Simulation summary

GGA-PBE gives HgCdSeTe in R3m a mean atomic volume of 33.1 A^3/atom.
GGA-PBE gives 2H-CuInO2 an a-axis lattice constant of 3.360 Å, a c-axis length of 11.64 Å, a theoretical density of 6.138 g/cm³, an avg. NN distance r_NN of 1.938 Å and a shortest interatomic contact of 1.846 Å.
LDA gives CoAuAl3 in P3m1 an a-axis lattice constant of 4.092 Å and a c-axis length of 5.076 Å.
PET-OMat-S (machine-learned potential) predicts that a Pd-on-Rh substitution (PdRh) in Zr2Rh in I4/mcm (1 out of 8) has a substitution energy of 0.28 eV.
GGA-PBE predicts that BaSrHf2O6 in Fm-3m (remark: doubtful) has a formation enthalpy of -3.39 eV atom⁻¹.
r²SCAN gives Ga3AlN3P in P3m1 an average DOS within approximately ±0.4 eV of the Fermi level of 0.051 states/eV per atom.
r²SCAN predicts that C substituting for N in wurtzite InN in P63mc (5.56% C) has an a-axis lattice constant of 3.551 Å, a c-axis length of 5.758 Å, an average bond length at the dopant site (4 nearest neighbors) of 2.177 Å and a per-atom volume change ΔV/V_0 of 0.498 %.
GGA-PBEsol predicts that a neutral Si vacancy (VSi) (next to 4 Si) in Si3C in R-3m (32-atom supercell, Si-rich conditions) has a ΔE_f of -1.23 eV.
PET-OMAD-S (machine-learned potential) predicts that Cd2ZnSTe2 in Imm2 has a mean atomic volume of 28.7 A^3/atom.
HSEsol predicts that the neutral Se self-interstitial (Se_i) in W4Se7Te in P3m1 (periodic cell with 36 atoms) has a computed largest eigenvalue gap in the neighborhood of the Fermi level of 0.992 eV and a computed energy separation between the highest filled and lowest empty states of 0.992 eV.
GGA-PBEsol gives PtPd2Ni in R3m an a-axis lattice constant of 2.705 Å, a c-axis length of 52.10 Å, a theoretical density of 14.08 g/cm³, an avg. NN distance r_NN of 2.598 Å and an avg. distance from Pt to its 12 NNs of 2.737 Å.
GGA-PBEsol predicts that Cd substituting for Pb in MgAu2PbSn2 in R3m (1 in 4) has an a-axis lattice constant of 4.614 Å, a c-axis length of 23.26 Å, an average bond length at the dopant site (10 nearest neighbors) of 3.128 Å and a per-atom volume change ΔV/V_0 of -1.891 %.
PET-OMAD-S (machine-learned potential) predicts that BiSb3 in R3m has a formation enthalpy of 0.00 eV atom⁻¹.
GGA-PBEsol predicts that the (11-20) surface plane of LiInAsCl in R3m (film thickness 8.4 Å) has an electron affinity of 3.63 eV.
GGA-PBEsol predicts that neutral S on the Te site (STe) in Cd2TeS in P-4m2 (32-atom cell, chemical potentials of the pure elements) has a ΔE_f of -0.51 eV.
GGA-PBEsol predicts that the (010) surface plane of SiGe2N4 in P21/m (film thickness 7.6 Å) has a computed E_gap of 1.01 eV.
HSEsol predicts that the (010) surface plane of BiSb in P21/m (film thickness 11.2 Å) has an electron affinity of 4.35 eV.
GGA-PBE predicts that a Si-on-In substitution (SiIn) (next to 1 As and 3 P) in In2PAs in R3m (1 out of 14) has a computed energy separation between the highest filled and lowest empty states of 0.000 eV.
PBE+D3(BJ) gives the (11-20) surface of CsKBr2 in R-3m (9.9 Å film) a VBM depth below vacuum of 5.41 eV.
GGA-PBEsol predicts that In2SiGeO7 in Cm has a mean atomic volume of 12.5 A^3/atom.
GGA-PBE predicts that TaZr3Si4 in Pm has a formation enthalpy of -0.81 eV atom⁻¹.
PET-OMat-S (machine-learned potential) gives Ti3AlCrN5 in Cm a formation enthalpy of -1.37 eV atom⁻¹.
GGA-PBEsol predicts that the (001) surface plane of HfZrO4 in P21 (film thickness 15.6 Å) has an avg. NN distance r_NN of 2.047 Å, a height difference between the highest and lowest nuclei in the film of 14.88 Å and a shortest interatomic contact of 1.918 Å.
GGA-PBE gives InAl2P3 in P3m1 a computed E_gap of 1.30 eV.
r²SCAN gives Ga3AlN4 in Pm a computed largest eigenvalue gap in the neighborhood of the Fermi level of 2.658 eV and a computed energy separation between the highest filled and lowest empty states of 2.658 eV. In the lab, Al0.25Ga0.75N (alloy) shows an optical gap of 4.2 eV (film, nanostructure, 10 K, approximate absorption edge, waveguide layer in GaN quantum dot heterostructure, photoluminescence excitation).
GGA-PBEsol gives the (001) surface plane of Mn2CoO3 in Immm (film thickness 8.9 Å) an avg. NN distance r_NN of 2.067 Å, a height difference between the highest and lowest nuclei in the film of 7.336 Å and a shortest interatomic contact of 2.010 Å.
LDA predicts that zinc-blende SiGe in F-43m has an incompressibility of 86 GPa.
r²SCAN predicts that a P-on-S substitution (PS) (next to 3 Hf) in HfZrS4 in P-3m1 (+1.5% biaxial strain in the (0001) plane, 1/16 doping) (remark: doubtful: it includes the strain energy of another functional's geometry) has a substitution energy of 3.03 eV.
PET-OMat-S (machine-learned potential) gives TiVO4 in I-4m2 a lowest ω_opt(Γ) (< 0 if imaginary) of 88.50 1/cm.
PW91 gives fcc Ca in Fm-3m a mean atomic volume of 41.9 A^3/atom. Experimentally, it has a volume of 43.34 Å³/atom (diffraction).
GGA-PBEsol gives the (110) surface plane of BiTaO4 in I41/amd (film thickness 5.3 Å) a surface energy per unit area of 0.55 J m⁻².
GGA-PBE predicts that the (010) surface of Co4HfZrSi4 in C2/m (7.5 Å film) has an avg. NN distance r_NN of 2.339 Å, a height difference between the highest and lowest nuclei in the film of 5.942 Å and a shortest interatomic contact of 2.205 Å.